First-principles data

| Formula | Symmetry | System | experiment | Functional | Remark | Highest Γ-point phonon frequency [cm^-1] |
|---|---|---|---|---|---|---|
| Zr4NiRu | I422 | - | - | DFT (r2SCAN) | without LO-TO splitting | 206 |
| Zn3Cd2In2S8 | F222 | -1.2% biaxial strain in the (001) plane | - | DFT (r2SCAN) | without LO-TO splitting | 337 |
| Hf2SnS2Se4 | P3m1 | uniaxial strain ε = +2% along [11-20] | - | rVV10 | without LO-TO splitting | 302 |
| BeZnGe2As4 | I-4 | - | - | DFT (PBEsol) | without LO-TO splitting | 517 |
| PtPdAgAl | P4mm | - | - | PET-OMat-S (machine-learned potential) | without LO-TO splitting | 333 |
| MgPtSi | F-43m | - | - | DFT (r2SCAN) | without LO-TO splitting | 308 |
| Zr6PtAl2 | P-62m | - | - | DFT (PBEsol) | without LO-TO splitting | 311 |
| ordered Rb0.5Na0.5ZnP | P-3m1 | - | - | DFT (r2SCAN) | without LO-TO splitting | 329 |
| Ti3RePd2 | P4/mmm | - | - | DFT (r2SCAN) | without LO-TO splitting | 306 |
| HgBe4S5 | I-4m2 | - | - | DFT (r2SCAN) | without LO-TO splitting | 638 |
| tetragonal zircon bismuth vanadate | - | - | highest zone-centre phonon 858 cm⁻¹ (Raman) | DFT (PBEsol) | without LO-TO splitting | 861 |
| 1T-platinum diselenide | P-3m1 | +1.5% shear, axes [11-20] and [0001] | - | optB88-vdW | without LO-TO splitting | 216 |
| TiVSi | P4/nmm | - | - | HSEsol | without LO-TO splitting | 428 |
| Na2CdSbH | P4/mmm | - | - | PET-MAD-S 1.6 (machine-learned potential) | without LO-TO splitting | 868 |
| BeCdSSe | Pmm2 | - | - | DFT (LDA) | without LO-TO splitting | 524 |
| LaPtAsO6 | P312 | on the lattice of LaPtSbO6 | - | DFT (LDA) | without LO-TO splitting | 667 |
| CaCuPtSi2 | I-4m2 | -1.2% equibiaxial strain in (001) | - | DFT (PBEsol) | without LO-TO splitting | 412 |
| TaPt2 | Immm | - | - | HSEsol | without LO-TO splitting | 179 |
| Cu2CdSiS2Se2 | Fmm2 | - | - | DFT (PBEsol) | without LO-TO splitting | 457 |
| VFe4 | I4/mmm | - | - | DFT (PBEsol) | doubtful; without LO-TO splitting | 300 |
| 3R-silver gallium oxide | - | uniaxial strain ε = -1% along [11-20] | unstrained AgGaO2 (3-layer polytype, R-3m): highest zone-centre phonon 674 cm⁻¹ (powder, Raman) | PET-OMAD-S (machine-learned potential) | without LO-TO splitting | 642 |
| NbRh | P4/mmm | +2.4% shear strain between [100] and [001] | - | DFT (PBEsol) | without LO-TO splitting | 223 |
| antifluorite lithium oxide | - | +2.4% equibiaxial strain in (110) | unstrained Li2O (antifluorite, Fm-3m): highest zone-centre phonon 520 cm⁻¹ (powder, Raman spectroscopy) | AM05 | without LO-TO splitting | 518 |
| Hf2TiRu3Fe3Si3 | Imm2 | - | - | SevenNet-0 (machine-learned potential) | without LO-TO splitting | 298 |